{"compound": "Ti6PdSe2", "space_group": "P-62m", "method": "r2SCAN meta-GGA", "average volume per atom [Å^3/atom]": 16.2}
{"compound": "Ba4ZnBi8", "space_group": "Pmm2", "method": "r²SCAN+rVV10", "average volume per atom [Å^3/atom]": 34.9}
{"compound": "Cs2YCuI6", "space_group": "C2/m", "method": "r²SCAN+rVV10", "average volume per atom [Å^3/atom]": 40.7}
{"compound": "Sc3GaN", "space_group": "Cmcm", "method": "r2SCAN meta-GGA", "average volume per atom [Å^3/atom]": 16.9}
{"compound": "CaCo6Ge6", "space_group": "Immm", "method": "r2SCAN meta-GGA", "average volume per atom [Å^3/atom]": 13.5}
{"compound": "Zr3BiN", "space_group": "Cmcm", "method": "r2SCAN meta-GGA", "average volume per atom [Å^3/atom]": 19.0}
{"compound": "BaHI3O9", "space_group": "P21/c", "method": "r2SCAN meta-GGA", "average volume per atom [Å^3/atom]": 15.5, "experimental value": "volume = 15.30 Å³/atom (296 K, diffraction)"}
{"compound": "Eu3Sc2O7", "space_group": "Cmc21", "method": "r2SCAN meta-GGA", "average volume per atom [Å^3/atom]": 13.6}
{"compound": "Ba2Ag5Al5", "space_group": "Amm2", "method": "r2SCAN meta-GGA", "average volume per atom [Å^3/atom]": 22.1}
{"compound": "La4IrPt2", "space_group": "C2/m", "method": "r2SCAN meta-GGA", "average volume per atom [Å^3/atom]": 29.9}
{"compound": "Ba13Sn8Si6As22", "space_group": "I-42m", "method": "r²SCAN+rVV10", "average volume per atom [Å^3/atom]": 29.2, "experimental value": "volume = 29.01 Å³/atom (296 K, diffraction)"}
{"compound": "ScCuIn2", "space_group": "Cmcm", "method": "r2SCAN meta-GGA", "average volume per atom [Å^3/atom]": 19.7}
{"compound": "Sc2S", "space_group": "P63mc", "method": "r2SCAN meta-GGA", "average volume per atom [Å^3/atom]": 20.7}
{"compound": "HfZrMn4", "space_group": "P63mc", "method": "r2SCAN meta-GGA", "average volume per atom [Å^3/atom]": 16.2}
{"compound": "NaAlSi3O8", "space_group": "Pc", "method": "r2SCAN meta-GGA", "average volume per atom [Å^3/atom]": 13.2, "experimental value": "NaAlSi3O8 (P-1): volume = 12.77 Å³/atom (diffraction)"}
{"compound": "FeIr4Ga3", "space_group": "P4/mmm", "method": "r2SCAN meta-GGA", "average volume per atom [Å^3/atom]": 13.8}